Computed values

| compound | symmetry | system | experimental value | theory | remark | result |
|---|---|---|---|---|---|---|
| SnPbSi4CGe5 | R3 | - | - | DFT (LDA) | - | density of states within about 0.4 eV of the Fermi energy 0.186 states/eV per atom |
| AgIn5 | Cmmm | - | - | DFT-PBEsol | - | density of states within about 0.2 eV of the Fermi energy 0.420 states/eV per atom |
| Hf2RhCu3Al2 | P3m1 | - | - | r2SCAN+SOC | - | density of states within about 0.2 eV of the Fermi energy 0.453 states/eV per atom |
| TaNb3W2Mo6 | Immm | at 6 GPa | - | DFT-PBEsol | - | volume per atom 15.7 A^3/atom |
| CeNbO4 | C2/c | - | - | DFT-HSE06 | - | maximum local spin moment 0.924 μB |
| TaIr | P4/nmm | - | - | DFT-PBEsol | without LO-TO splitting | highest Γ-point phonon frequency 174 cm-1 |
| Ca2ZnSb2 | C2/m | -1% biaxial strain in the (010) plane | - | MACE-MPA-0 (machine-learned potential) | - | strain-induced change in total energy 1.275 meV atom⁻¹; average in-plane normal stress (+ tensile, − compressive) -0.750 GPa |
| hexagonal InN | - | +1.5% biaxial strain in the (0001) plane | unstrained InN (P63mc): band gap = 0.7 eV (photoluminescence) | PBE0 | doubtful: the step to a band edge, which was taken from another method's bands, may not hold here | calculated smallest direct gap 1.135 eV |